crystal; symmetry; system; functional; remark; result; experiment
Cs₃Rb₃Bi₂; P3m1; -; PET-OMAD-S (machine-learned potential); -; "shear modulus (VRH average) 5.99 GPa; VRH-averaged elastic modulus E 14.78 GPa; elastic constant C11 18.52 GPa; elastic constant C12 6.10 GPa; elastic constant C13 3.68 GPa; elastic constant C33 19.23 GPa"; -
Y₄AsSb₂Se; Cmmm; -; HISS; -; N(E) within ~0.4 eV of EF 0.224 states/eV per atom; -
Y₂ScNi₉; R3̄m; at 6 GPa; DFT (r2SCAN); -; net spin moment 0.1 μB/atom; -
MgPb₃S₂SeTe; I4mm; under uniaxial strain of +1.6% in the [110] direction, other dimensions fixed; DFT (r2SCAN); -; "strong-absorption onset (α = 10 μm⁻¹) 1.804 eV; reflectance R at λ = 589 nm 42.96 %; RI at 589 nm 4.541; extinction coefficient k at 589 nm 1.068; RI at 193 nm 1.307; extinction coefficient k at 193 nm 1.863"; -
CuGa2Te4; P-42m; -; DFT (r2SCAN); -; N(E) within ~0.2 eV of EF 0.492 states/eV per atom; -
Be₂CuScTe₄; I4̄2m; -; SevenNet-l3i5 (machine-learned potential); -; bulk modulus B0 46 GPa; -
AgCoF4; Cmmm; -; hybrid DFT (HSE06); -; net spin moment 0.0 μB/atom; -
C₂P₂O₆Te₂; C2/c; at 6 GPa; HSE06+D3; -; "crystallographic density Dx 4.798 g/cm³; mean NN distance 1.548 angstrom; average nearest-neighbor distance at the 2-coordinate Te site 2.030 angstrom"; -
RhAg₂Cu₂Al₅; Cm; -; MGGAC; -; N(E) within ~0.2 eV of EF 0.262 states/eV per atom; -
AlB2-type CrB₂; -; uniaxial strain ∥ [0001]: +1%; rVV10; -; V/N 8 Å^3/atom; unstrained CrB2 (P6/mmm): volume 7.82 Å³/atom (diffraction)
W₂MoCrN₄; P6̄2m; -; DFT (r2SCAN); doubtful; V/N 10 Å^3/atom; -
Ti4AlN3; P63/mmc; -2.4% biaxial strain in the (0001) plane; GFN1-xTB (tight binding); -; V/N 10 Å^3/atom; unstrained Ti4AlN3 (P63/mmc): volume 11.33 Å³/atom (diffraction)
CaMgLa₂O₅; Immm; -; PBEsol+D3; -; V/N 14 Å^3/atom; -
Nb₂WSi₃C₆; P3m1; -; DFT (r2SCAN); -; N(E) within ~0.4 eV of EF 0.267 states/eV per atom; -
Ta₃Mo₅; P4/mmm; -; PET-OMAD-S (machine-learned potential); -; lowest optical-branch frequency at the BZ center (negative for an imaginary mode) 60.53 cm^-1; -
IrCu; I4₁/amd; -; HISS; -; theoretical bandgap 0.0 eV; -
Se₂S; P2₁; -; MN15-L; -; conduction-band effective mass 1.44 m_e; -
HfIr₂Cu; P4/mmm; -; LAK; -; V/N 15 Å^3/atom; -
CoPt₂Cu₂Al; Fmm2; at 12 GPa; DFT-PBEsol; -; V/N 13 Å^3/atom; -
TaIr8; I4/mmm; -; MACE-MPA-0 (machine-learned potential); -; "elastic constant C44 230.8 GPa; VRH Poisson's ratio 0.277; longitudinal sound velocity vl (polycrystalline) 5.521 km s⁻¹; polycrystalline shear wave velocity 3.066 km s⁻¹; Debye temperature from elastic wave velocities 414.3 K"; -
MgCd₃Zn₂S₆; P3m1; -3% biaxial strain parallel to (112̄0), zero out-of-plane strain; revM06; -; theoretical direct gap Eg,dir 4.079 eV; -
W₃Mo₂Ru₃; Pm; at 5 GPa; DFT (r2SCAN); -; "longest W bond length in the first coordination shell 3.398 angstrom; relative change in volume ΔV/V0 -1.607 %"; -
BaFeTeO₆; P312; -; DFT (r2SCAN); -; "hole effective mass (harmonic mean over directions) 3.947 m_e; shear modulus (VRH average) 45.83 GPa; VRH-averaged elastic modulus E 120.0 GPa; elastic constant C11 221.6 GPa; elastic constant C12 99.91 GPa; elastic constant C13 56.70 GPa"; -
AgCu; R3̄m; uniaxial strain ∥ [0001]: +0.75%; MACE-MPA-0 (machine-learned potential); -; "elastic strain energy 0.341 meV/atom; stress along the uniaxial loading direction (positive for tension) 0.955 GPa"; -
SrAuSn₃; I4mm; -; PET-OMat-S (machine-learned potential); -; lowest optical-branch frequency at the BZ center (negative for an imaginary mode) 32.61 cm^-1; -
CSe₂; Pnma; -; DFT-PBEsol; -; hole effective mass (harmonic mean over directions) 1.103 m_e; -
TiNi₄Au; F4̄3m; at 5 GPa; DFT (r2SCAN); -; V/N 12 Å^3/atom; -
Mn₃PtN; P4̄m2; -; DFT (r2SCAN); -; net spin moment 0.0 μB/atom; -
Zr3Bi2As; Cmcm; -; DFT (LDA); -; N(E) within ~0.4 eV of EF 0.581 states/eV per atom; -
PdCuAsO; P4/nmm; -; SevenNet-l3i5 (machine-learned potential); without LO-TO splitting; highest Γ-point phonon frequency 398 cm^-1; -
Co₅Al; P6̄2m; (0001) in-plane biaxial strain of -2%; DFT (r2SCAN); -; "N(E) within ~0.2 eV of EF 0.682 states/eV per atom; spin polarization P close to the Fermi level -56.73 %; largest on-site spin moment 1.801 μ_B"; -
Pb3MgS4; P4/mmm; +2% biaxial strain in the (001) plane; hybrid DFT (HSE06); -; theoretical bandgap 0.9 eV; -